Computed values

At the DFT (LDA) level, tetragonal CrNi₄ (space group I4/m) shows a V/N of 10.1 Å3/atom. At the r2SCAN-L level, rutile germanium dioxide (space group P4₂/mnm) (uniaxially strained by +2% along [110]) shows a V/N of 9.6 Å3/atom. In the lab, unstrained GeO2 (P42/mnm) shows a volume of 9.23 Å³/atom (diffraction). At the hybrid DFT (HSE06) level, rhombohedral BaHf₂O₆Sr (space group R3) shows a calculated direct band gap of 6.103 eV. According to DFT (r2SCAN), tetragonal Pt₂Ta₅Zr (space group P4̄m2) has a formation energy per atom of -0.48 eV/atom. At the HSE06+D3(BJ) level, hexagonal ordered W₀.₅Mo₀.₅S₂ (space group P6̄m2) (-3% [112̄0] uniaxial strain, lateral dimensions fixed) shows a calculated band gap E_g of 1.50 eV. Measurements on unstrained W0.5Mo0.5S2 (alloy, P63/mmc) find a band gap of 1.4 eV (photoluminescence at ambient conditions). According to SevenNet-0 (machine-learned potential), trigonal As₂MgO₆ (space group P3̄1m) has a formation energy per atom of -1.63 eV/atom. According to HSE06+D3(BJ), monoclinic AsClSe (space group P2₁/m) (remark: without LO-TO splitting) has a highest Γ-point phonon frequency of 288 cm-1. According to DFT-PBEsol, post-perovskite magnesium metagermanate (space group Cmcm) ((100)-plane biaxial strain: +1%, cell clamped out of plane) has a calculated band gap E_g of 2.63 eV. In experiments on unstrained MgGeO3 (Pbca), the optical gap is 5.68 eV (polycrystal, 295 K, diffuse reflectance). According to hybrid DFT (HSE06), YInOSe2 (space group P4/nmm) has a lowest zone-center optical phonon frequency (negative if imaginary) of 16.89 cm-1. At the hybrid DFT (HSE06) level, trigonal BaGaSiSrZn₂ (space group P3m1) shows a formation energy per atom of -0.37 eV/atom. According to DFT-PBEsol, monoclinic MgS₂Te₂Zn₃ (space group Pm) has a V/N of 24.2 Å3/atom. At the r2SCAN+D3(BJ) level, monoclinic S₂Se₄Sn₂Zr (space group C2/m) (2 GPa) (remark: without LO-TO splitting) shows a highest Γ-point phonon frequency of 316 cm-1.